Simulation summary

DFT (PBE) run on Sr2CrVO6 (strontium chromium vanadium oxide) (space group P4/mmm), P4/mmm ordering, 33% unlike pairs finished: crystal density = 5.394 g/cc, average nearest-neighbor distance ⟨dNN⟩ = 2.070 Å
MACE-MPA-0 (machine-learned potential) run on Mn-Co-Pt compound Mn3Co3Pt2 (space group P4mm), -2% (001) biaxial strain (remark: not the ground state) finished: V/N = 12.8 A^3/atom
rev-vdW-DF2 run on ordered Ge0.5SiSn0.5C (space group P3m1) finished: V/N = 15.3 A^3/atom
DFT (PBEsol) run on K3W4O12 (potassium tungsten oxide) (space group Im-3m), at a pressure of 4 GPa finished: density of states within about 0.4 eV of the Fermi energy = 0.170 states/eV per atom
vdW-DF-C09 run on SnBr2 (tin bromide) (space group Pnma) finished: mh* (harmonic average over directions) = 0.574 m0
DFT (PBEsol) run on MgGdCo4 (space group F-43m) (remark: not the ground state) finished: magnetic moment per atom = 1.91 μ_B/atom
DFT (PBEsol) run on Pt-Mn compound PtMn3 (space group Pm-3m), cell parameters taken from PtNi3 finished: calculated electronic band gap = 0.00 eV [measured: unstrained PtMn3 (cubic L1_2, Pm-3m): band gap = 0 eV (metallic, no gap)]
DFT (r2SCAN) run on Sc4In3YN8 (scandium indium yttrium nitride) (space group Pm), +0.8% (001) biaxial strain finished: lattice parameter a = 5.719 Å, cell length b = 3.305 Å, c-axis lattice parameter = 10.73 Å, crystal density = 6.031 g/cc, average nearest-neighbor distance ⟨dNN⟩ = 2.287 Å, shortest In nearest-neighbour distance = 2.282 Å
DFT (PBEsol) run on Lu-Co-Sn compound Lu4CoSn8 (space group Pmm2), -0.5% (001) biaxial strain finished: density of states within about 0.4 eV of the Fermi energy = 0.490 states/eV per atom, strain energy = 0.524 meV atom⁻¹, average in-plane stress (σxx + σyy)/2 (tensile > 0) = -0.665 GPa
DFT (PBE) run on CuPt-ordered In0.5Ga0.5P (space group R3m) finished: V/N = 23.8 A^3/atom
hybrid DFT (HSE06) run on cubic CaO3Ru finished: calculated electronic band gap = 0.00 eV [measured: CaO3Ru (Pnma): band gap = 0 eV (a metal, no gap)]
optB88-vdW run on Fe2GeC4 (space group Fd-3m), on the lattice of Fe2GeO4 finished: magnetic moment per atom = 0.39 μ_B/atom
DFT (PBE) run on Cr-In-Ga compound Cr13In6Ga7 (space group R-3m) finished: lattice parameter a = 13.41 Å, c-axis lattice parameter = 8.146 Å
DFT (PBE) run on NbTi3O8 (niobium titanium oxide) (space group P2/m) (remark: doubtful) finished: density of states within about 0.4 eV of the Fermi energy = 0.320 states/eV per atom
DFT (PBE) run on t-Te, +0.5% (0001) biaxial strain (remark: doubtful: the gap is so narrow that the bands may be inverted) finished: electron band mass = 0.05 m0 [measured: unstrained Te (P3121): electron mass = 0.08 m_e (density-of-states)]
DFT (r2SCAN) run on Ba3HfSn2S9 (barium hafnium tin sulfide) (space group Cmmm), cell parameters taken from Pb3HfSn2S9 finished: average nearest-neighbor distance ⟨dNN⟩ = 2.671 Å, d_avg (Ba site to first-shell neighbours) = 3.460 Å
PET-OMat-S (machine-learned potential) run on ordered Ta0.2Nb0.8C (space group P-6m2) (remark: without LO-TO splitting) finished: ω_max(Γ) = 635 1/cm
DFT (PBEsol) run on ordered Zn2Ge0.5Si0.5O4 (space group I-4) finished: lowest q = 0 optical phonon frequency ν_opt (minus sign if imaginary) = 90.00 1/cm
Stillinger-Weber (force field) run on Cd7ZnS8 (space group P3m1) finished: V/N = 24.1 A^3/atom
PBE0 run on willemite-II N4Si3 (space group I-43d) finished: calculated electronic band gap = 6.28 eV [measured: N4Si3 (amorphous): band gap = 5.0 eV (stoichiometric)]
DFT (PBE) run on Ba3TaZr2O9 (space group P4/mmm) finished: calculated electronic band gap = 0.00 eV
DFT (PBEsol) run on CrB2 (chromium boride) (space group P6/mmm), cell parameters taken from MoB2 finished: density of states within about 0.2 eV of the Fermi energy = 0.695 states/eV per atom, Fermi-surface average of vF = 2.717 10⁵ m/s, electron spin polarization in an energy window around EF = 57.49 %, maximum site-projected spin moment = 1.746 μ_B [measured: unstrained CrB2 (hexagonal C32 (AlB2-type), P6/mmm): ordered moment = 0.5 μB (single crystal, for Cr, neutron scattering)]
DFT (PBEsol) run on PbVH8 (lead vanadium hydride) (space group Amm2) (remark: not the ground state) finished: E_form = 0.33 eV atom⁻¹
MACE-MPA-0+D3(BJ) (machine-learned potential) run on monoclinic AlGaO3, +3.6% (010) biaxial strain finished: V/N = 10.8 A^3/atom